First-principles data

Within r²SCAN, Al3GaO4 (space group P1, no. 1) (+2.4% axial strain along [001] at fixed cross-section) is found to have a wavenumber of the lowest-lying optical phonon at the Brillouin zone centre (negative if imaginary) of 153.4 cm⁻¹, an average high-frequency dielectric constant of 3.896 and a static refractive index n(0) averaged over directions of 1.974.

Within MACE-MPA-0 (machine-learned potential), Pt2CdAl (space group P4/mmm, no. 123) (remark: without LO-TO splitting) is found to have an ω_max(Γ) of 279 cm⁻¹.

Within GGA-PBEsol, rock-salt BaSe is found to have a longitudinal sound velocity v_l (polycrystalline) of 3.720 km s⁻¹, a polycrystalline transverse sound velocity of 2.111 km s⁻¹ and a θ_D from the mean sound velocity of 213.3 K.

KAuSe2 (space group P4/mbm, no. 127) (-3% (100) biaxial strain, out-of-plane dimension fixed) was studied in HISS (remark: without LO-TO splitting), where its ω_max(Γ) equals 253 cm⁻¹. As measured, unstrained KAuSe2 (P4/mbm) has a highest zone-centre phonon of 231 cm⁻¹ (far-infrared absorption).

Within PET-MAD-S 1.6 (machine-learned potential), SrMgSi3 (space group I-4m2) is found to have a ΔE_f of -0.2 eV per atom.

ZrIr2Zn (space group P4/mmm, no. 123) (ε_biax = -1.5% in the (110) plane) was studied in PET-OMat-S (machine-learned potential), where its strain energy E_s equals 8.852 meV/atom and its average in-plane stress (tensile positive) equals -6.044 GPa.

Within vdW-DF3-opt1, YPbGe (space group Pm, no. 6) is found to have a cell volume per atom of 24 Å^3/atom.

Within HSEsol, CaInAl (space group P-62m, no. 189) (remark: doubtful) is found to have a near-Fermi-level density of states (DOS, window half-width ≈ 0.2 eV) of 0.312 states/eV per atom.

ZrV2S3Se3 (space group P3m1, no. 156) was studied in rVV10 (remark: without LO-TO splitting), where its ω_max(Γ) equals 319 cm⁻¹.

VTa (space group Cmmm, no. 65) was studied in WC, where its ΔE_f equals 0.1 eV per atom.

Within GGA-PBEsol, Er2O2S (space group P-3m1) is found to have a cell parameter a of 3.733 Å, a unit-cell edge length c of 6.487 Å, a ρ of 8.454 g/cc and an average nearest-neighbor distance of 2.346 Å. In experiments on Er2O2S (P-3m1), a = 3.76 Å (powder XRD) and the density is 8.16 g/cm³ (X-ray).

Within BLYP, Ge3HfO8 (space group C2/m, no. 12) is found to have a calculated E_g (direct) of 1.858 eV.

Within GGA-PBEsol, Cs2SbOCl5 (space group I4mm) is found to have a calculated E_g (direct) of 1.354 eV.

Within PBEsol+U, Zr3MnO (space group Pm-3m, no. 221) (remark: doubtful) is found to have a wavenumber of the lowest-lying optical phonon at the Brillouin zone centre (negative if imaginary) of 153.7 cm⁻¹.

Within revTPSS, A15 V3Au is found to have a calculated band gap E_g of 0.0 eV. As measured, it has a band gap of 0 eV (A15, a metal, no gap).

AgY2AsTe2 (space group I-4m2) was studied in mBEEF, where its cell volume per atom equals 36 Å^3/atom.

Within GGA-PBEsol, TiMo2Ru3 (space group P4/mmm) is found to have a near-Fermi-level density of states (DOS, window half-width ≈ 0.2 eV) of 0.834 states/eV per atom, a Hill shear modulus of 108.9 GPa, an E_VRH of 288.9 GPa, a second-order elastic constant C11 of 464.7 GPa, a second-order elastic constant C12 of 146.2 GPa and a second-order elastic constant C13 of 222.9 GPa.

Within optB88-vdW, NbTiMo4 (space group Cmm2, no. 35) is found to have a near-Fermi-level density of states (DOS, window half-width ≈ 0.2 eV) of 0.846 states/eV per atom.

AuAlO2 (space group Pna2_1, no. 33) was studied in GGA-PBEsol, where its calculated E_g (direct) equals 1.941 eV.

WMoGa (space group I4mm, no. 107) (same cell size and shape as TaMoGa) was studied in rSCAN, where its calculated band gap E_g equals 0.0 eV.

Ba6NaCd2In3 (space group Immm, no. 71) was studied in HSE, where its near-Fermi-level density of states (DOS, window half-width ≈ 0.4 eV) equals 0.685 states/eV per atom.

2H-WS2 (space group P6_3/mmc, no. 194) (ε_biax = +2% in the (0001) plane) was studied in HSE06+D3(BJ), where its calculated band gap E_g equals 1.2 eV. Experimentally, WS2 (layered van der Waals crystal, P63/mmc) has a band gap of 1.4 eV (300 K, ionic liquid-gated ambipolar transistor transfer curves).

Within r²SCAN+D3(BJ)-ATM, CdZn2SSe2 (space group Cm, no. 8) (ε_[100] = +2%, uniaxial) is found to have a calculated E_g (direct) of 1.493 eV.

Within GGA-PBEsol, Ge2SiC (space group P3m1, no. 156) is found to have a cell volume per atom of 16 Å^3/atom.